Within r²SCAN, Ga$_{3}$AlAs$_{2}$Sb$_{2}$ (Pmm2) is found to have an energy of formation of -0.33 eV per atom.

Within HSE, Cs$_{2}$NaLuCl$_{6}$ double perovskite is found to have an energy of formation of -2.27 eV per atom. Experimentally, Cs2NaLuCl6 (Fm-3m) has a formation enthalpy of -2390 kJ/mol (ideal cryolite (elpasolite), cubic, single crystal, 298 K, solution calorimetry with thermochemical cycle).

Mg2TiO4 (P-3m1) was studied in r²SCAN, where its energy of formation equals -3.05 eV per atom. Measurements on Mg2TiO4 (alloy, Fd-3m) find a formation enthalpy of -2163 kJ/mol (298 K, quoted from thermochemical tables).

RbLiSe (P4/nmm) was studied in LDA, where its energy of formation equals -1.35 eV per atom.

Within MS-B86bl, Ni3C (R-3c) is found to have an energy of formation of 0.13 eV per atom. In the lab, Ni3C (hexagonal, R-3c) shows a formation enthalpy of 36 kJ/mol (298 K).

NaLuTe$_{2}$ (R-3m) was studied in PET-MAD-S 1.6 (machine-learned potential), where its energy of formation equals -1.52 eV per atom.

CuLu3Sb2Te2 (P-4m2) was studied in SOGGA, where its energy of formation equals -0.41 eV per atom.

Within r2SCAN+D3(BJ), Ag$_{2}$CuPS$_{4}$ (I-4) is found to have an energy of formation of -0.35 eV per atom.

Cd$_{2}$HgZnTe$_{4}$ (P3m1) was studied in GGA-PBEsol, where its energy of formation equals -0.31 eV per atom.

Within GGA-PBEsol, Pd$_{2}$HgCu$_{3}$ (P4/mmm) is found to have an energy of formation of -0.06 eV per atom.

La$_{3}$YIn$_{2}$Se$_{3}$S$_{3}$ (Cm) was studied in GGA-PBEsol, where its energy of formation equals -1.55 eV per atom.

Ga$_{5}$P$_{3}$Sb$_{2}$ (R3m) was studied in revTPSS (remark: doubtful: it includes the strain energy of another functional's geometry), where its energy of formation equals -0.19 eV per atom.

Hg$_{2}$SeTe (P3m1) was studied in LDA, where its energy of formation equals -0.15 eV per atom.

Within GGA-PBEsol, Ta$_{2}$ZrTiN$_{4}$ (P3m1) is found to have an energy of formation of -1.55 eV per atom.

Within vdW-DF-cx, In$_{2}$Se$_{5}$ (I4/m) is found to have an energy of formation of -0.32 eV per atom.

KRbLaBiSe$_{4}$ (P2/m) was studied in MS-B86bl, where its energy of formation equals -1.29 eV per atom.

Ti$_{6}$Sc$_{2}$O (P-3m1) was studied in HSE, where its energy of formation equals -0.61 eV per atom.

Within SCAN+rVV10, Sb$_{4}$O$_{4}$SeS (Pm) is found to have an energy of formation of -0.95 eV per atom.

In$_{2}$SSe$_{2}$ (Imm2) was studied in r²SCAN, where its energy of formation equals -0.69 eV per atom.

IrRu$_{3}$ (Pmmm) was studied in r²SCAN, where its energy of formation equals 0.03 eV per atom.

TiCuB (Cmcm) was studied in HSE, where its energy of formation equals -0.64 eV per atom.

Within LDA, Ga2Al2Te5Se (Cm) is found to have an energy of formation of -0.38 eV per atom.

Within r2SCAN+rVV10, GeSn$_{4}$SeTe$_{4}$ (I4mm) is found to have an energy of formation of -0.24 eV per atom.

Within PET-OMat-S (machine-learned potential), Ta$_{5}$Al (Cmmm) is found to have an energy of formation of -0.07 eV per atom.

Within HSE, NiCo$_{2}$Ga$_{3}$ (P4/mmm) is found to have an energy of formation of -0.18 eV per atom.

CaLaSi$_{2}$ (Pmc2$_{1}$) was studied in r2SCAN+SOC, where its energy of formation equals -0.69 eV per atom.

Li$_{2}$RbPSe$_{2}$S$_{2}$ (Fmm2) was studied in r2SCAN+D4, where its energy of formation equals -1.06 eV per atom.

BaSrMg$_{4}$Ag$_{6}$ (P6/mmm) was studied in mBEEF, where its energy of formation equals -0.29 eV per atom.

Within AM05, PdAl4Si (P4/mmm) is found to have an energy of formation of -0.28 eV per atom.

Sc$_{2}$In$_{2}$GaN$_{5}$ (C2/m) was studied in r2SCAN+D3(BJ) (remark: doubtful: it includes the strain energy of another functional's geometry), where its energy of formation equals -0.91 eV per atom.

Sc$_{3}$Ag$_{2}$Al (P-3m1) was studied in GGA-PBEsol, where its energy of formation equals -0.36 eV per atom.

TaNbAu$_{8}$ (Cmmm) was studied in SOGGA, where its energy of formation equals -0.10 eV per atom.